Computed values

GaBiAg2S4 (I-42m, No. 121) | MACE-MPA-0 (machine-learned potential) (remark: without LO-TO splitting) | maximum zone-center phonon frequency (no LO-TO splitting): 293 1/cm
Na2SrS2 (I4/mmm, No. 139) | DFT (PBEsol) | ρ: 2.921 g/cm³ | avg. NN distance rNN: 2.831 Å | unit-cell parameter a: 4.015 Å | unit-cell parameter c: 13.95 Å | avg. NN distance at the Na site (8 neighbors): 2.778 Å
La6InGe2 (P-62m) | DFT (r2SCAN) | ρ: 6.512 g/cm³ | avg. NN distance rNN: 3.167 Å | unit-cell parameter a: 8.399 Å | unit-cell parameter c: 4.564 Å | avg. NN distance at the Ge site (9 neighbors): 3.269 Å
HgSnPbSe3 (P21/m, No. 11) | DFT (r2SCAN) | harmonic mean of the directional hole effective masses: 0.409 m_e
Pb2RuCaO6 (R3, No. 146), R3 order with 71% unlike pairs | hybrid DFT (HSE06) | largest single-site spin moment (m_max): 1.703 μ_B
MnBeO2 (I-42d, No. 122) | hybrid DFT (HSE06) (remark: not the ground state) | theoretical band gap: 2.9 eV
SnAl2ZnN4 (Pm, No. 6) | PET-MAD-S 1.6 (machine-learned potential) (remark: without LO-TO splitting) | maximum zone-center phonon frequency (no LO-TO splitting): 751 1/cm
CrAgLiO4 (I-4, No. 82) | DFT (r2SCAN) | electron effective mass: 1.98 m_e
AlGaSSe2 (P43) | DFT (PBEsol) | harmonic mean of the directional hole effective masses: 0.442 m_e | E − E(Pmm2 ordering): 1.784 meV per atom
Pb3CdSSe3 (Amm2, No. 38), Pm order | SevenNet-l3i5 (machine-learned potential) | E − E(Amm2 ordering): -4.991 meV per atom
Ti2GaC (R3m), -1% uniaxial strain along [1-100] | SevenNet-0 (machine-learned potential) | total energy per atom referenced to zero strain: 0.805 meV per atom | longitudinal stress in uniaxial tension (+) or compression (−): -1.871 GPa
La2YCu3O6 (C2/m) | DFT (PBEsol) | theoretical band gap: 2.4 eV
GaTi2 (Cmcm, No. 63) | DFT (PBEsol) | mean atomic volume: 16 Å³/atom [measured: GaTi2 (P63/mmc): volume = 16.15 Å³/atom (diffraction)]
AlAuAg2 (P4/mmm, No. 123) | DFT (r2SCAN) | ΔEf: -0.1 eV per atom
BiDy2O2 (I4/mmm, No. 139), at 10 GPa | hybrid DFT (HSE06) | theoretical band gap: 0.0 eV [measured: BiDy2O2 (ThCr2Si2 type, I4/mmm) at ambient pressure: band gap = 0 eV (a metal, no gap)]
AgAuTi2 (I4/mmm, No. 139) | DFT (r2SCAN) | mean atomic volume: 17 Å³/atom
TaSnTiS6 (R3, No. 146) | rVV10 | mean atomic volume: 22 Å³/atom
Ga2Al4AsP5 (P3m1) | DFT (r2SCAN) | elastic stiffness coefficient c13: 42.12 GPa | elastic stiffness coefficient c33: 178.1 GPa | elastic stiffness coefficient c44: 46.07 GPa | νH: 0.250 | theoretical Vickers hardness (Hv, empirical model): 7.874 GPa | polycrystalline P-wave velocity: 7.022 km s⁻¹
Mg12RbCs2As9 (Cmmm, No. 65) | hybrid DFT (HSE06) | theoretical Eg (direct): 1.824 eV
C2H2N2S (Pnma, No. 62), at 4 GPa | PBE0 | theoretical band gap: 3.7 eV
Zn3Hg2MgS6 (Cm, No. 8) | PET-OMAD-S (machine-learned potential) | mean atomic volume: 22 Å³/atom
ZnAg4Sc5 (P4/mmm, No. 123) | MACE-MPA-0 (machine-learned potential) | mean atomic volume: 20 Å³/atom
NiCo3Ti2SiGe3 (P1, No. 1), +2% uniaxial strain along [100] | hybrid DFT (HSE06) | theoretical band gap: 0.0 eV
BiCo3 (I4/mmm, No. 139) | DFT (r2SCAN) | mean atomic volume: 14 Å³/atom
LiCN (Pnma) | DFT (PBEsol) | electron effective mass: 1.35 m_e
CH2ClI (Pna21, No. 33), at 4 GPa | PBEsol+D3(BJ) | electron effective mass: 1.14 m_e
CuHgBeS3 (Imm2, No. 44) | DFT (r2SCAN) | ρ: 5.468 g/cm³ | avg. NN distance rNN: 2.243 Å | unit-cell parameter a: 3.607 Å | cell length b: 3.647 Å | unit-cell parameter c: 17.05 Å | avg. NN distance at the Cu site (4 neighbors): 2.256 Å
Ce2O2Cl5 (Cmmm) | DFT (PBEsol) | unit-cell parameter a: 8.336 Å | cell length b: 13.70 Å | unit-cell parameter c: 4.116 Å | ρ: 3.459 g/cm³ | avg. NN distance rNN: 2.449 Å
ZrHf2GeSe8 (Cmmm, No. 65) | SevenNet-l3i5 (machine-learned potential) | ΔEf: -0.9 eV per atom
WSc6O12 (R-3, No. 148), +2.4% biaxial strain in the (0001) plane, other dimensions held | DFT (PBEsol) | average in-plane stress (tensile positive): 8.402 GPa
MoCaSrO5 (P1, No. 1) | PET-OMat-S (machine-learned potential) | bulk elastic modulus: 60 GPa
MoPbO2 (P3m1) | DFT-LDA | mean atomic volume: 14 Å³/atom